NiO (R-3m), uniaxial strain ∥ [11-20]: -2.25%, transverse dimensions constant / MS0 / maximum local spin moment: 1.591 Bohr magnetons [measured: unstrained NiO (rhombohedral, R-3m): ordered moment = 2 μB (for Ni, neutron diffraction)]
ZnScBa (P4/mmm) / PBEsol / E<sub>form</sub>: 0.02 eV/atom
NiCoBaSb<sub>2</sub> (I-4m2) / r2SCAN / atomic volume: 23.5 Å³/atom
high-temperature BaSiO<sub>3</sub> / HSE06 / E<sub>form</sub>: -3.09 eV/atom [measured: formation enthalpy = -1623.6 kJ/mol, or -3.3655 eV/atom (298 K)]
ordered Mg<sub>0.2</sub>Cd<sub>0.2</sub>Zn<sub>0.6</sub>S (R3m), uniaxial strain ∥ [1-100]: +2%, transverse dimensions constant / r²SCANh / computed electronic band gap: 2.83 eV
Hg<sub>3</sub>BeS<sub>4</sub> (I-42m) / PET-OMAD-S (machine-learned potential) / elastic stiffness coefficient c<sub>44</sub>: 31.07 GPa / Poisson's ratio (Voigt–Reuss–Hill average): 0.345 / longitudinal sound velocity v<sub>l</sub> (polycrystalline): 3.701 km/s / polycrystalline transverse sound velocity: 1.801 km/s / Debye temperature from elastic constants: 215.7 K
Al<sub>2</sub>YSc<sub>2</sub>N<sub>5</sub> (R3m) / HSE06 / computed smallest valence-to-conduction band gap at the same k-point: 2.195 eV / direction-averaged hole mass m<sub>h</sub> (harmonic mean): 0.418 mₑ / Voigt–Reuss–Hill shear modulus: 143.3 GPa / Young's modulus E in the Hill approximation: 353.2 GPa / elastic stiffness coefficient c<sub>11</sub>: 417.9 GPa / elastic stiffness coefficient c<sub>12</sub>: 138.6 GPa
Ge<sub>2</sub>S<sub>3</sub> (C2/m) / LDA / atomic volume: 18.1 Å³/atom
In<sub>3</sub>Ti<sub>2</sub>La (P4/mmm) / rMS-RPBEl / total magnetic moment per atom: 0.30 μB/atom
AlK<sub>2</sub>H<sub>5</sub> (P4/mmm) / vdW-DF3-opt1 / atomic volume: 14.7 Å³/atom
ordered CdS<sub>0.4</sub>Te<sub>0.6</sub> (I-4m2) / Stillinger-Weber (force field) / Voigt–Reuss–Hill shear modulus: 24.67 GPa / Young's modulus E in the Hill approximation: 63.17 GPa / elastic stiffness coefficient c<sub>11</sub>: 78.77 GPa / elastic stiffness coefficient c<sub>12</sub>: 26.66 GPa / elastic stiffness coefficient c<sub>13</sub>: 35.93 GPa / elastic stiffness coefficient c<sub>33</sub>: 76.98 GPa
L12 Co<sub>3</sub>Ti, under biaxial strain of -2.4% in the (110) plane / PET-OMat-S (machine-learned potential) / atomic volume: 11.1 Å³/atom [measured: unstrained Co3Ti (Pm-3m): volume = 11.38 Å³/atom (diffraction)]
Ag<sub>3</sub>Au<sub>2</sub> (R-3m) / r2SCAN / minimum optical phonon frequency ω<sub>min</sub> at the Γ point (imaginary modes negative): 30.73 cm^-1
Al<sub>4</sub>NiPt<sub>2</sub>Ru (Cmmm) / HSE06 (remark: doubtful: it includes the strain energy of another functional's geometry) / E<sub>form</sub>: -1.00 eV/atom
Y2PtPdP2 (P-6m2) / PET-OMat-S (machine-learned potential) / atomic volume: 19.1 Å³/atom
NbW<sub>4</sub>C<sub>5</sub> (Amm2) / HSE06 / E<sub>form</sub>: -0.20 eV/atom
hexagonal GaN, under biaxial strain of +1% in the (11-20) plane / LDA / atomic volume: 11.4 Å³/atom [measured: unstrained GaN (P63mc): volume = 11.52 Å³/atom (diffraction)]
cubic BAs (F-43m) / r2SCAN / Voigt–Reuss–Hill shear modulus: 136.8 GPa / Young's modulus E in the Hill approximation: 310.9 GPa / elastic stiffness coefficient c<sub>11</sub>: 290.3 GPa / elastic stiffness coefficient c<sub>12</sub>: 68.18 GPa / elastic stiffness coefficient c<sub>44</sub>: 157.3 GPa / largest normal-mode wavenumber at the simulation cell's Brillouin-zone center: 739.1 cm^-1 [measured: shear modulus = 128 GPa (cubic), Young's modulus = 388 GPa (cubic, single crystal), C11 = 285 GPa (zinc blende, single crystal, surface acoustic waves and picosecond ultrasonics), C12 = 79.5 GPa (cubic, single crystal, 298 K), C44 = 149 GPa (cubic, single crystal, 298 K)]
InTaHf<sub>2</sub> (P4/mmm) / PET-OMat-S (machine-learned potential) (remark: without LO-TO splitting) / highest phonon wavenumber at q = 0 (without LO–TO splitting): 156 cm^-1
ordered Zr<sub>0.5</sub>Ti<sub>0.5</sub>F<sub>2</sub> (Pm) / DD-PBE0 / computed electronic band gap: 2.07 eV
ordered In<sub>0.5</sub>Al<sub>0.5</sub>N (R-3m), under biaxial strain of +0.8% in the (11-20) plane / PET-MAD-S 1.6+D3(BJ) (machine-learned potential) / elastic strain energy: 1.970 meV atom⁻¹ / direction-averaged in-plane stress σ<sub>ip</sub> (positive for tension): 3.800 GPa
Ir<sub>3</sub>Rh<sub>3</sub>V<sub>2</sub> (P-6m2) / LDA (VWN) / electronic DOS in a window of about ±0.2 eV centered on the Fermi energy: 0.511 states/eV per atom
chalcostibite CuSbS<sub>2</sub> / r2SCAN / E<sub>form</sub>: -0.34 eV/atom [measured: formation enthalpy = -119 kJ/mol (298 K, EMF)]
BeO (P42/mnm), -2% uniaxial strain along [110] / PET-MAD-S 1.6 (machine-learned potential) / atomic volume: 7.0 Å³/atom [measured: unstrained BeO (P42/mnm): volume = 6.97 Å³/atom (diffraction)]
AuLa<sub>3</sub>S<sub>6</sub> (P-1), under biaxial strain of -3.6% in the (001) plane / PET-OMat-S (machine-learned potential) / atomic volume: 25.5 Å³/atom
CaHOF (R3m), under biaxial strain of +1.6% in the (0001) plane / r²SCAN+D4 / atomic volume: 13.9 Å³/atom
SnSc<sub>4</sub>O<sub>8</sub> (C2/m) / SevenNet-l3i5 (machine-learned potential) / E<sub>form</sub>: -3.03 eV/atom
Cu<sub>4</sub>AlTa (F-43m) / PBEsol / electronic DOS in a window of about ±0.2 eV centered on the Fermi energy: 0.876 states/eV per atom / Voigt–Reuss–Hill shear modulus: 56.47 GPa / Young's modulus E in the Hill approximation: 152.9 GPa / elastic stiffness coefficient c<sub>11</sub>: 225.7 GPa / elastic stiffness coefficient c<sub>12</sub>: 149.6 GPa / elastic stiffness coefficient c<sub>44</sub>: 73.62 GPa
NaCd2GaSe4 (Pmn21) / MACE-MPA-0+D3(BJ) (machine-learned potential) / B<sub>0</sub>: 40 GPa
RhInLi<sub>2</sub>O<sub>4</sub> (P2/m) / PBEsol (remark: doubtful) / relative permittivity ε<sub>r</sub> (electronic contribution, averaged over directions): 5.462 / orientationally averaged refractive index in the long-wavelength limit: 2.337
Sn<sub>4</sub>Ni (I4/mmm), under biaxial strain of -1.2% in the (001) plane / MACE-MPA-0 (machine-learned potential) / atomic volume: 23.8 Å³/atom
BaIBr (Pnma) / r2SCAN / cell parameter a: 8.784 Å / b lattice parameter: 5.109 Å / c-axis length: 10.15 Å / mass per unit volume: 5.019 g/cc / mean NN distance: 3.416 Å / average bond length from Ba to its 9 closest atoms: 3.531 Å [measured: BaIBr (Pnma): density = 5.2 g/cm³ (single crystal, Eu-doped)]